{"compound": "CdMnTe2", "space_group": "P-3m1", "system": "-2% uniaxial strain along [0001]", "method": "LDA", "lattice constant a [Å]": 4.102, "lattice constant c [Å]": 6.549, "density [g/cm³]": 7.354, "mean distance to the nearest neighbour [Å]": 2.833, "shortest distance from Te to its first shell of neighbours [Å]": 2.784, "longest distance from Te to its first shell of neighbours [Å]": 2.981}
{"compound": "orthorhombic CrK2O3", "space_group": "Cmce", "method": "PBE+U", "lattice constant a [Å]": 5.797, "lattice constant b [Å]": 11.55, "lattice constant c [Å]": 12.88}
{"compound": "β-O3Te", "method": "PBEsol", "lattice constant a [Å]": 4.965, "lattice constant c [Å]": 13.13, "density [g/cm³]": 6.241, "mean distance to the nearest neighbour [Å]": 1.934, "shortest distance from O to its first shell of neighbours [Å]": 1.934, "longest distance from O to its first shell of neighbours [Å]": 1.934, "expt.": "a = 4.896, c = 13.022 Å (diffraction), density = 5.07 g/cm³"}
{"compound": "rhombohedral ordered Cd0.5Zn0.5O", "space_group": "R3m", "method": "PBEsol", "lattice constant a [Å]": 3.366, "lattice constant c [Å]": 17.02, "density [g/cm³]": 6.258, "mean distance to the nearest neighbour [Å]": 2.018, "shortest distance from O to its first shell of neighbours [Å]": 1.937, "longest distance from O to its first shell of neighbours [Å]": 2.192}
{"compound": "monoclinic Ge2IrNi3Si2", "space_group": "Pm", "system": "under biaxial strain of +1% in the (001) plane", "method": "PBE", "lattice constant a [Å]": 5.400, "lattice constant b [Å]": 3.474, "lattice constant c [Å]": 5.862, "density [g/cm³]": 8.604, "mean distance to the nearest neighbour [Å]": 2.351, "shortest distance from Si to its first shell of neighbours [Å]": 2.301}
{"compound": "Sc2InN3", "space_group": "P-3m1", "method": "PBEsol", "lattice constant a [Å]": 3.217, "lattice constant c [Å]": 7.765, "density [g/cm³]": 5.889, "mean distance to the nearest neighbour [Å]": 2.246}
{"compound": "LiTaO3", "space_group": "P4/mbm", "method": "PBE", "lattice constant a [Å]": 5.424, "lattice constant c [Å]": 3.944, "density [g/cm³]": 6.750, "mean distance to the nearest neighbour [Å]": 2.067, "expt.": "LiTaO3 (R3c): density = 7450 kg/m³ (single crystal, trigonal 3m)"}
{"compound": "K5Cl4I", "space_group": "R-3m", "system": "at 1 GPa", "method": "PBEsol", "lattice constant a [Å]": 4.440, "lattice constant c [Å]": 54.64, "density [g/cm³]": 2.479, "mean distance to the nearest neighbour [Å]": 3.120, "shortest distance from K to its first shell of neighbours [Å]": 3.091, "longest distance from K to its first shell of neighbours [Å]": 3.372}
{"compound": "tetragonal As2In3Sb", "space_group": "I-4m2", "method": "PBEsol", "lattice constant a [Å]": 4.426, "lattice constant c [Å]": 18.58, "density [g/cm³]": 5.620, "mean distance to the nearest neighbour [Å]": 2.681}
{"compound": "Mg2SnSiN4", "space_group": "I-4", "system": "at 4 GPa", "method": "PBEsol", "lattice constant a [Å]": 4.675, "lattice constant c [Å]": 8.713, "density [g/cm³]": 4.384, "mean distance to the nearest neighbour [Å]": 1.871, "shortest distance from Sn to its first shell of neighbours [Å]": 2.050, "longest distance from Sn to its first shell of neighbours [Å]": 2.050}
{"compound": "cubic ordered AlSb0.75As0.25", "space_group": "P-43m", "method": "PBEsol", "lattice constant a [Å]": 6.036, "density [g/cm³]": 4.138, "mean distance to the nearest neighbour [Å]": 2.563}
{"compound": "hexagonal MoSeTe", "space_group": "P63mc", "system": "under biaxial strain of +0.5% in the (0001) plane", "method": "PBE+D3(BJ)", "lattice constant a [Å]": 3.403, "lattice constant c [Å]": 13.14, "density [g/cm³]": 7.623, "mean distance to the nearest neighbour [Å]": 2.600, "shortest distance from Te to its first shell of neighbours [Å]": 2.714, "longest distance from Te to its first shell of neighbours [Å]": 2.714}
{"compound": "wurtzite GaAs", "space_group": "P63mc", "method": "PBE", "lattice constant a [Å]": 4.050, "lattice constant c [Å]": 6.674, "density [g/cm³]": 5.068, "mean distance to the nearest neighbour [Å]": 2.484, "expt.": "a = 3.989, c = 6.564 Å (powder); GaAs (cubic, F-43m): density = 5.31 g/cm³ (298 K)"}
{"compound": "orthorhombic La2O6W", "space_group": "P212121", "system": "+2% [010] uniaxial strain", "method": "r²SCAN", "lattice constant a [Å]": 5.441, "lattice constant b [Å]": 9.611, "lattice constant c [Å]": 10.32, "density [g/cm³]": 6.864, "mean distance to the nearest neighbour [Å]": 2.033, "shortest distance from La to its first shell of neighbours [Å]": 2.363}
{"compound": "monoclinic Mo2S8SnZr", "space_group": "P2", "method": "rev-vdW-DF2", "lattice constant a [Å]": 5.733, "lattice constant b [Å]": 7.192, "lattice constant c [Å]": 5.868, "density [g/cm³]": 4.518, "mean distance to the nearest neighbour [Å]": 2.441, "β of the conventional cell [°]": 90.95}
{"compound": "orthorhombic ordered InP0.4Sb0.6", "space_group": "Imm2", "system": "-1% [010] uniaxial strain", "method": "r²SCAN", "lattice constant a [Å]": 4.455, "lattice constant b [Å]": 22.01, "lattice constant c [Å]": 6.312, "density [g/cm³]": 5.373, "mean distance to the nearest neighbour [Å]": 2.645, "shortest distance from P to its first shell of neighbours [Å]": 2.554}
{"compound": "orthorhombic ordered Na0.5Li0.5CoO2", "space_group": "Pmm2", "system": "-0.8% [001] uniaxial strain", "method": "PBEsol", "lattice constant a [Å]": 2.846, "lattice constant b [Å]": 3.888, "lattice constant c [Å]": 6.786, "density [g/cm³]": 4.683, "mean distance to the nearest neighbour [Å]": 1.932, "shortest distance from Na to its first shell of neighbours [Å]": 2.144}
{"compound": "rhombohedral ordered AlP0.25As0.75", "space_group": "R3m", "system": "under biaxial strain of -1.5% in the (0001) plane", "method": "PBEsol", "lattice constant a [Å]": 3.918, "lattice constant c [Å]": 39.33, "density [g/cm³]": 3.465, "mean distance to the nearest neighbour [Å]": 2.406, "shortest distance from Al to its first shell of neighbours [Å]": 2.370, "longest distance from Al to its first shell of neighbours [Å]": 2.455}
{"compound": "orthorhombic MgO2Sn", "space_group": "Imma", "method": "r2SCAN+D3(BJ)", "lattice constant a [Å]": 5.461, "lattice constant b [Å]": 5.524, "lattice constant c [Å]": 8.629, "density [g/cm³]": 4.466, "mean distance to the nearest neighbour [Å]": 2.040, "shortest distance from Mg to its first shell of neighbours [Å]": 1.989}
{"compound": "trigonal ordered W0.5Mo0.5Se2", "space_group": "P-3m1", "method": "rev-vdW-DF2", "lattice constant a [Å]": 3.302, "lattice constant c [Å]": 26.11, "density [g/cm³]": 8.022, "mean distance to the nearest neighbour [Å]": 2.543}
{"compound": "SnGeSi2O8", "space_group": "Pm", "method": "PBE", "lattice constant a [Å]": 4.409, "lattice constant b [Å]": 2.888, "lattice constant c [Å]": 8.986, "density [g/cm³]": 5.449, "mean distance to the nearest neighbour [Å]": 1.851, "β of the conventional cell [°]": 90.10}
{"compound": "trigonal Br2Co", "space_group": "P-3m1", "system": "AFM stacking of FM (0001) layers", "method": "rev-vdW-DF2", "lattice constant a [Å]": 3.681, "lattice constant c [Å]": 5.976, "density [g/cm³]": 5.178, "mean distance to the nearest neighbour [Å]": 2.565, "expt.": "Br2Co (CdI2 type, P-3m1): a = 3.728 Å; Br2Co (hexagonal, P-3m1): density = 4.909 g/cm³ (298 K)"}
{"compound": "tetragonal Bi2Se", "space_group": "I41/amd", "system": "+0.5% [001] uniaxial strain", "method": "PBEsol", "lattice constant a [Å]": 8.157, "lattice constant c [Å]": 5.650, "density [g/cm³]": 8.780, "mean distance to the nearest neighbour [Å]": 2.941, "shortest distance from Bi to its first shell of neighbours [Å]": 2.941, "longest distance from Bi to its first shell of neighbours [Å]": 3.211}
{"compound": "monoclinic Al8C3Si3", "space_group": "Cm", "system": "under biaxial strain of +1% in the (001) plane", "method": "PBEsol", "lattice constant a [Å]": 19.35, "lattice constant b [Å]": 3.514, "lattice constant c [Å]": 6.206, "density [g/cm³]": 2.650, "mean distance to the nearest neighbour [Å]": 2.121, "shortest distance from Si to its first shell of neighbours [Å]": 2.433}
{"compound": "B2 RuAl", "space_group": "Pm-3m", "method": "PBEsol", "lattice constant a [Å]": 2.976, "density [g/cm³]": 8.066, "mean distance to the nearest neighbour [Å]": 2.577, "shortest distance from Ru to its first shell of neighbours [Å]": 2.577, "longest distance from Ru to its first shell of neighbours [Å]": 2.577, "expt.": "a = 2.992 Å (quoted from Fleischer et al.), density = 7.87 g/cm³ (CsCl type (B2), theoretical density)"}
{"compound": "rhombohedral Hf5N8Si", "space_group": "R-3m", "system": "under an applied pressure of 10 GPa", "method": "PBEsol", "lattice constant a [Å]": 6.239, "lattice constant c [Å]": 14.60, "density [g/cm³]": 10.45, "mean distance to the nearest neighbour [Å]": 1.999, "shortest distance from Hf to its first shell of neighbours [Å]": 1.958, "longest distance from Hf to its first shell of neighbours [Å]": 2.142}
{"compound": "monoclinic Mo2NbS8W", "space_group": "Cm", "method": "PBE+D3(BJ)", "lattice constant a [Å]": 11.88, "lattice constant b [Å]": 3.198, "lattice constant c [Å]": 11.09, "density [g/cm³]": 5.785, "mean distance to the nearest neighbour [Å]": 2.406, "β of the conventional cell [°]": 98.86}
{"compound": "marcasite-type FeSe2", "space_group": "Pnnm", "system": "under biaxial strain of +2% in the (010) plane", "method": "PBE", "lattice constant a [Å]": 4.905, "lattice constant b [Å]": 5.755, "lattice constant c [Å]": 3.678, "density [g/cm³]": 6.840, "mean distance to the nearest neighbour [Å]": 2.378, "shortest distance from Se to its first shell of neighbours [Å]": 2.378, "expt.": "FeSe2 (Pnnm): a = 4.789, b = 5.777, c = 3.579 Å (148 K, diffraction, on the paper's own axes); unstrained FeSe2 (ferroselite, Pnnm): density = 7.21 g/cm³"}
{"compound": "monoclinic CoNiPt2Si4", "space_group": "Pm", "system": "under biaxial strain of -2% in the (010) plane", "method": "r²SCAN", "lattice constant a [Å]": 5.172, "lattice constant b [Å]": 3.543, "lattice constant c [Å]": 5.746, "density [g/cm³]": 9.782, "mean distance to the nearest neighbour [Å]": 2.310, "shortest distance from Pt to its first shell of neighbours [Å]": 2.413}
{"compound": "W3MoS2Se6", "space_group": "P3m1", "system": "-0.8% biaxial strain in the (0001) plane", "method": "PBE+D3(BJ)", "lattice constant a [Å]": 3.221, "lattice constant c [Å]": 25.29, "density [g/cm³]": 8.661, "mean distance to the nearest neighbour [Å]": 2.488, "shortest distance from Mo to its first shell of neighbours [Å]": 2.407, "longest distance from Mo to its first shell of neighbours [Å]": 2.524}
{"compound": "orthorhombic Li7Pb2", "space_group": "Cmmm", "system": "+0.75% [100] uniaxial strain", "method": "r²SCAN", "lattice constant a [Å]": 10.11, "lattice constant b [Å]": 13.90, "lattice constant c [Å]": 4.749, "density [g/cm³]": 4.605, "mean distance to the nearest neighbour [Å]": 2.782, "shortest distance from Li to its first shell of neighbours [Å]": 2.723, "expt.": "unstrained Li7Pb2 (hexagonal, P321): density = 4.53 g/cm³ (helium displacement densitometer)"}
{"compound": "monoclinic Cs2F2Ni2O3", "space_group": "C2/m", "method": "PBE+U", "lattice constant a [Å]": 11.82, "lattice constant b [Å]": 8.695, "lattice constant c [Å]": 7.043, "β of the conventional cell [°]": 91.30}